DFT results

| Crystal | Space group | System | Theory | Result | experiment |
|---|---|---|---|---|---|
| TiSiC₂ | P3m1 | - | PBEsol | compression modulus 180 GPa | - |
| O3-NaScO₂ | R-3m | at a pressure of 2 GPa | LDA | atomic volume 10.9 Å³/atom | NaScO2 (R-3m) at ambient pressure: volume = 11.77 Å³/atom (diffraction) |
| HfGeN₂ | R3m | - | PBEsol | Debye temperature ΘD from the average sound velocity 330.7 K | - |
| ZrWTi₂C₄ | I-4m2 | - | PBEsol | density of electronic states g(E) within roughly 0.2 eV on either side of the Fermi level 0.316 states/eV per atom; isotropic shear modulus μ (Hill approximation) 205.5 GPa; E_Hill 498.8 GPa; elastic modulus C11 622.6 GPa; elastic modulus C12 120.9 GPa; elastic modulus C13 123.8 GPa | - |
| zinc oxide | F-43m | (111) in-plane biaxial strain of +3%, no out-of-plane cell relaxation | PBE+D4+U | ΔE vs. the undeformed cell 18.36 meV per atom; average in-plane stress (tensile positive) 9.094 GPa | - |
| rock-salt CaO | Fm-3m | - | PBEsol | highest Gamma-point phonon wavenumber of the calculated cell 385.8 cm^-1 | - |
| CdBi₂O₆ | P-31m | - | PBEsol | elastic modulus C33 101.6 GPa; elastic modulus C44 31.09 GPa; Hill-averaged Poisson ratio 0.342; polycrystalline P-wave velocity 4.292 km/s; transverse sound velocity vt of the polycrystalline aggregate 2.104 km/s; Debye temperature ΘD from the average sound velocity 290.9 K | - |
| tetragonal barium peroxide | - | (001) in-plane biaxial strain of +2.4%, no out-of-plane cell relaxation | SevenNet-0 (machine-learned potential) | ΔE vs. the undeformed cell 10.34 meV per atom; average in-plane stress (tensile positive) 3.694 GPa | - |